Calculated properties

ZnSO$_4$ [F$\bar{4}$3m, no. 216] by r2SCAN (remark: has imaginary modes; without LO-TO splitting) -> top optical phonon 1172 cm⁻¹
AlMnLa₃S₇ [P6₃] by r2SCAN (remark: without LO-TO splitting) -> top optical phonon 480 cm⁻¹
C$_8$H$_9$F$_8$N$_4$NiSb [P4/nmm, no. 129] by r²SCAN+rVV10 (remark: without LO-TO splitting) -> top optical phonon 3243 cm⁻¹
ThIrGa [P-62m] by r2SCAN (remark: without LO-TO splitting) -> top optical phonon 200 cm⁻¹
Rb2MnS2 [Ibam] by r²SCAN+rVV10 (remark: without LO-TO splitting) -> top optical phonon 306 cm⁻¹
SrO [Pm-3m] by r2SCAN (remark: without LO-TO splitting) -> top optical phonon 127 cm⁻¹ [observed: SrO (Fm-3m): highest zone-centre phonon = 224.2 cm⁻¹ (TO mode)]
CaAl4O7 [C2/c] by r2SCAN (remark: without LO-TO splitting) -> top optical phonon 967 cm⁻¹
iron oxide (Fe$_4$O$_5$) [Cmcm, no. 63] by r²SCAN+U (remark: without LO-TO splitting) -> top optical phonon 605 cm⁻¹
Co$_2$GeO$_3$ [P$\bar{1}$, no. 2] by r²SCAN+U (remark: without LO-TO splitting) -> top optical phonon 664 cm⁻¹
YZnAl [P63/mmc] by r2SCAN (remark: has imaginary modes; without LO-TO splitting) -> top optical phonon 304 cm⁻¹
lanthanum molybdenum oxide (La$_3$MoO$_6$) [R$\bar{3}$, no. 148] by r²SCAN+U (remark: without LO-TO splitting) -> top optical phonon 565 cm⁻¹
calcium silver zinc fluoride (Ca$_2$AgZnF$_8$) [P$\bar{1}$, no. 2] by r2SCAN (remark: has imaginary modes; without LO-TO splitting) -> top optical phonon 447 cm⁻¹